Computed values

r2SCAN+rVV10 gives a 2D slab of SnPS3 [R-3] (2 layers) an ionization potential of 5.89 eV. PW91 predicts that the (11-20) surface of hexagonal diamond Si [P63/mmc] (5.7 Å film, hydrogen-capped) has an ionization potential of 5.33 eV. Experiment gives GeSe (orthorhombic (GeS-type, Pnma)) an ionisation energy of 5.47 eV (photoemission). rev-vdW-DF2 predicts that a 2D slab of α-germanium selenide [Pnma] (2 layers) has an ionization potential of 4.72 eV. r2SCAN gives γ-yttrium disilicate (010) [P21/c] (5.4 Å film) an ionization potential of 6.41 eV. TPSS gives a sheet of InGaSe2 [R3m] (1 layer) (remark: doubtful) an ionization potential of 6.11 eV. vdW-DF2 gives a 2D slab of Nb2S5 [Pmmn] (1 layer) an ionization potential of 6.55 eV. PBE+D3(BJ) predicts that a 2D slab of As2S3 (arsenic trisulfide) [P-1] (1 layer) has an ionization potential of 5.61 eV. LDA predicts that a sheet of MoSTe [R3m] (1 layer) (remark: doubtful) has an ionization potential of 4.71 eV. PBE predicts that ZrSiC2 (11-20) [P63mc] (8.2 Å film) has an ionization potential of 3.42 eV. PBEsol predicts that KLaHf2O6 (100) [Imm2] (11.7 Å film) has an ionization potential of 5.80 eV. HSE06 predicts that the (110) surface of BaSrBiCl [P4/mmm] (9.9 Å film) has an ionization potential of 3.46 eV. HSE06 gives 4H-germanium (0001) (6.6 Å film, hydrogen-capped) an ionization potential of 4.99 eV. PBE gives the (100) surface of Ga2Al3AsSb4 [Imm2] (4.3 Å film) an ionization potential of 4.97 eV. PBE gives the (11-20) surface of Ga2NAs [R3m] (7.2 Å film) an ionization potential of 4.87 eV. HSE06+D3(BJ) predicts that a 2D slab of As2Se3 (arsenic triselenide) [R-3m] (3 layers) has an ionization potential of 5.31 eV. PBEsol predicts that Li2AgCl3 (010) [Immm] (7.9 Å film) has an ionization potential of 5.76 eV. HSEsol predicts that a (100) slab of AlPS4 (aluminum thiophosphate) [I-4] (5.5 Å film) has an ionization potential of 6.92 eV. PBE predicts that a (11-20) slab of NaYF4 (sodium yttrium fluoride) [R-3m] (7.7 Å film) has an ionization potential of 7.41 eV. r2SCAN0 predicts that the (110) surface of chalcopyrite CuAlSe2 [I-42d] (8.0 Å film) has an ionization potential of 6.70 eV. As measured, the (110) surface of ZnSe (F-43m) has an ionisation energy of 6.82 eV ((110) face). LDA+U predicts that cubic zinc selenide (110) (8.1 Å film) has an ionization potential of 6.10 eV. PBEsol+D3(BJ) predicts that a sheet of SiSSe [P3m1] (1 layer) (remark: doubtful) has an ionization potential of 6.01 eV. PBEsol gives the (100) surface of InAlN2 [Pmn21] (4.9 Å film) an ionization potential of 5.23 eV. PBEsol gives SnSeS (110) [Imma] (5.3 Å film) an ionization potential of 5.68 eV. PBE gives the (001) surface of rock-salt RbF [Fm-3m] (14.4 Å film) an ionization potential of 5.69 eV.